Computed values

[r2SCAN meta-GGA] Na₂LiRh₃O₆ (C2/m): heat of formation = -1.4 eV per atom
[DFT (PBEsol)] hexagonal-diamond germanium (P6₃/mmc): unit-cell edge length a = 4.007 Å, length of lattice vector c = 6.611 Å [experiment: Ge (P63/mmc): a = 3.986, c = 6.577 Å (nanostructure, synchrotron X-ray diffraction)]
[r2SCAN meta-GGA] Heusler TiCo2Sn (Fm-3m), (110) surface, 6.4 Å film (remark: doubtful): magnetization M = 0.3 Bohr magnetons per atom
[DFT (PBE)] rutile molybdenum dioxide(100) surface (P4₂/mnm), 9.3 Å slab (remark: doubtful: the run may have ended in a false, metastable or unconverged electronic or spin state): magnetization M = 0.3 Bohr magnetons per atom
[BLYP] ordered Hf₀.₅Zr₀.₅V₂H₄ (I4̄): heat of formation = -0.3 eV per atom
[WC] PdNiGeSi, (010)-cut slab, with a thickness of about 12 Å, orientation given in the ordered crystal's own axes: DOS within ~0.2 eV of EF = 0.538 states/eV per atom
[r2SCAN meta-GGA] ordered W₀.₅Mo₀.₅S₂, v_S⁰ (next to 2 Mo and 1 W) in a sheet, relative to the pure elements, supercell of 36 atoms: formation energy E_f = 3.0 eV
[r2SCAN meta-GGA] CaCH₂O₃Cl (C2/m), Sc_Ca, substitution level 1/4: total magnetization of the cell = 0.999 μB, largest local spin magnetic moment μ_spin = 0.154 μB